{"formula": "GaAlO3", "sg": "R3", "experiment": "GaAlO3 (alloy, R-3c): band gap = 6.45 eV (film, XPS energy-loss onset)", "xc": "HSE06@PBE", "calculated E_g (direct) [eV]": 5.394}
{"formula": "Bi5SbSeTe8", "case": "nanosheet, biaxial strain ε_∥ = -1%", "xc": "revPBE+D3(BJ)", "calculated E_g (direct) [eV]": 1.187}
{"formula": "CuAu-ordered Ga0.5Al0.5N", "case": "biaxially strained by -1.5% in the (110) plane", "xc": "RPBE", "calculated E_g (direct) [eV]": 2.750}
{"formula": "tetragonal TiGeO4", "sg": "P-421m", "case": "at the lattice parameters of HfGeO4", "xc": "r2SCAN", "calculated E_g (direct) [eV]": 1.737}